rhombohedral Y2PTe (R-3m, #166) / PET-MAD-S 1.6 (machine-learned potential) / cell volume per atom 26.3 Å³/atom
triclinic BiTaO4 / PBEsol / cell volume per atom 13.4 Å³/atom; vs expt.: BiTaO4 (Pnna): volume 13.72 Å³/atom (diffraction)
monoclinic calcium tungsten oxide CaWO4 (P2/c, #13) / r2SCAN / cell volume per atom 12.7 Å³/atom; vs expt.: CaWO4 (I41/a): volume 13.03 Å³/atom (diffraction)
tetragonal indium strontium fluoride In2SrF4 (I4/mmm, #139) / rVV10 / cell volume per atom 19.0 Å³/atom
tetragonal intermetallic ScPd2Ga (P4/mmm, #123) / rev-vdW-DF2 / cell volume per atom 16.3 Å³/atom; vs expt.: ScPd2Ga (Fm-3m): volume 15.97 Å³/atom (diffraction)
rhombohedral lanthanum indium selenide LaInSe2 (R3m, #160) / r²SCAN+rVV10+SOC / cell volume per atom 31.5 Å³/atom
orthorhombic ZrTiGe2O8 (Immm, #71) / rigid-ion Morse (force field) / cell volume per atom 10.5 Å³/atom
rhombohedral Co (R-3m, #166) / PET-OMat-S (machine-learned potential) / cell volume per atom 10.8 Å³/atom; vs expt.: Co (Fm-3m): volume 11.13 Å³/atom (291 K, diffraction)